Calculations on Pb₃CdSSe₃ (P4mm) with HSE06 yield a length of lattice vector a of 4.266 Å, a unit-cell parameter c of 11.96 Å, a volumetric mass density of 7.651 g/cc, an avg. NN distance rNN of 2.874 Å and a mean nearest-neighbour (NN) distance of sulfur for a coordination number of 6 of 2.989 Å.

With r2SCAN, we obtain for Co substituting for Ru in CaRu2Ga3 (Cmcm) (1 in 8) a length of lattice vector a of 9.652 Å, a lattice constant b of 7.763 Å, a unit-cell parameter c of 5.703 Å, an average nearest-neighbor distance at the 8-coordinate dopant site of 2.528 Å and a per-atom volume change ΔV/V0 of -1.243 %.

Measurements on BaFe2Al9 (P6/mmm) find a = 8.04 Å. With r2SCAN, we obtain for BaFe₂Al₉ (P6/mmm) a length of lattice vector a of 7.924 Å and a unit-cell parameter c of 3.955 Å.

Calculations on a substitutional yttrium impurity at the titanium site (Y_{Ti}) in γ-CuTi-type TiAg (1 in 16) with r2SCAN yield a length of lattice vector a of 2.924 Å, a unit-cell parameter c of 8.224 Å, an average nearest-neighbor distance at the 12-coordinate dopant site of 2.989 Å and a per-atom volume change ΔV/V0 of 2.512 %.

With r2SCAN, we obtain for Mg₄La₃ (I4/mmm) a length of lattice vector a of 3.479 Å, a unit-cell parameter c of 33.86 Å, a volumetric mass density of 4.163 g/cc, an avg. NN distance rNN of 3.275 Å and a closest atom–atom distance of 3.122 Å.

Calculations on a substitutional chlorine impurity at the sulfur site (Cl_{S}) in RhSbS (P2₁3) (12.5% Cl) with r2SCAN yield a length of lattice vector a of 6.094 Å, an average nearest-neighbor distance at the 4-coordinate dopant site of 2.585 Å and a per-atom volume change ΔV/V0 of 1.370 %.

Calculations on In4GaAl3N8 (Cm) with r2SCAN yield a length of lattice vector a of 22.36 Å, a lattice constant b of 3.316 Å and a unit-cell parameter c of 5.796 Å.

With HSE06, we obtain for a substitutional antimony impurity at the germanium site (Sb_{Ge}) in KGeH₃ (P2₁/m) (1 in 6) a length of lattice vector a of 5.028 Å, a lattice constant b of 5.350 Å, a unit-cell parameter c of 7.039 Å, an average nearest-neighbor distance at the 3-coordinate dopant site of 1.852 Å and a per-atom volume change ΔV/V0 of 2.056 %.

With r2SCAN, we obtain for a substitutional sodium impurity at the silicon site (Na_{Si}) (6-fold site) in Pt₂Si₃ (P6₃/mmc) (1 in 18) a length of lattice vector a of 3.913 Å, a unit-cell parameter c of 12.13 Å, an average nearest-neighbor distance at the 6-coordinate dopant site of 2.796 Å and a per-atom volume change ΔV/V0 of 1.112 %.

Calculations on a substitutional zirconium impurity at the lanthanum site (Zr_{La}) in LaScGeO₅ (C2/c) (1 in 4) with HSE06 yield a length of lattice vector a of 6.874 Å, a lattice constant b of 9.161 Å, a unit-cell parameter c of 7.318 Å, an average nearest-neighbor distance at the 7-coordinate dopant site of 2.394 Å and a per-atom volume change ΔV/V0 of -1.685 %.

With r2SCAN, we obtain for a substitutional vanadium impurity at the cadmium site (site 2 of 2) in ordered Mg₀.₂Cd₀.₄Hg₀.₄Te (Cm) (1 in 6) a length of lattice vector a of 15.24 Å, a lattice constant b of 4.670 Å, a unit-cell parameter c of 11.26 Å, an average nearest-neighbor distance at the 4-coordinate dopant site of 2.744 Å and a per-atom volume change ΔV/V0 of -0.775 %.

Calculations on ordered InP₀.₅Sb₀.₅ (P3m1) with PBEsol yield a length of lattice vector a of 4.369 Å and a unit-cell parameter c of 21.64 Å.